At the r²SCAN level, SnMgSiO5 (Cc) shows a volume of 11.9 Å3/atom. At the r²SCAN level, Sb2ScAlO6 (R3m) shows a volume of 13.0 Å3/atom. According to LDA, Zn2SrGe2 (P-3m1) has a formation energy of -0.23 eV per atom. According to PBEsol, PdOsLa2 (Amm2) (remark: doubtful: it relaxed to a cell whose proportions differ from the given one's by over 8%) has a volume of 23.4 Å3/atom. According to r²SCAN, CdLiAgSiS4 (I-4) has a reciprocal of the direction-averaged inverse hole effective mass of 1.137 mₑ. According to revTPSS, Zr2Al (I4/mmm) has a formation energy of -0.30 eV per atom. According to LDA, Cs2Na2HgAs2 (R-3m) (remark: doubtful) has a reciprocal of the direction-averaged inverse hole effective mass of 1.241 mₑ. According to PBEsol, ScSrBaAsO6 (F-43m) has a volume of 12.2 Å3/atom. According to PET-OMat-S (machine-learned potential), SnSi3O8 (P2/m) has a volume of 9.1 Å3/atom. According to SCAN, SnHgZnGeP4 (I-4) has a CBM effective mass of 0.06 mₑ. According to r²SCAN, AlAu2Zr (Fm-3m) has a formation energy of -0.58 eV per atom. According to AM05, InZnAgMn (P4mm) (-1.5% strain applied along the [110] axis) has a net magnetic moment μ of 0.73 Bohr magnetons per atom. At the PBEsol level, Lu2BaO4 (Fd-3m) (remark: without LO-TO splitting) shows a highest optical phonon frequency at Γ of 581 cm⁻¹. At the AM05 level, AlAg4 (Immm) (under 10 GPa pressure) shows a volume of 15.2 Å3/atom. At the rVV10 level, boron phosphide (P-6m2) (-1% strain applied along the [1-100] axis) shows a volume of 16.4 Å3/atom. Experimentally, unstrained BP (F-43m) has a volume of 11.77 Å³/atom (diffraction). According to r²SCAN, RaS2 (C2/c) ((001) biaxial strain, ε = +1.6%) has a volume of 32.7 Å3/atom. At the LDA level, magnesium indium telluride (P-42m) shows a volume of 33.2 Å3/atom. At the PET-OMat-S (machine-learned potential) level, MgSr5S6 (C2/m) (-1.2% strain applied along the [010] axis) shows a strain energy per atom of 0.862 meV per atom and a tension-positive uniaxial stress of -0.883 GPa. According to HSE06, TaTi3C2As2 (P3m1) has a calculated VBM–CBM gap of 0.00 eV. According to PBEsol, GaB4As3PSb (P1) has an ε(0) of 11.9. According to PET-MAD-S 1.6 (machine-learned potential), Zr2VC3 (Immm) has a volume of 11.7 Å3/atom. According to r²SCAN, CuAl2 (Pmmm) has a density of states within about 0.2 eV of the Fermi energy of 0.284 states/eV per atom. According to r²SCAN, AuCuInGaTe3Se (P1) (remark: doubtful: the gap is so narrow that the bands may be inverted) has a CBM effective mass of 0.05 mₑ. According to PBEsol, Au2ZrHf (P4mm) has a softest optical mode frequency at q = 0 (negative if unstable) of 95.78 cm⁻¹, a ρab (phonon-limited, 300 K) of 13.49 μΩ-cm, a phonon contribution to the c-axis resistivity at room temperature of 19.71 μΩ-cm, a total EPC strength λ of 0.252 and a mean free path of electrons at room temperature of 9.116 nm.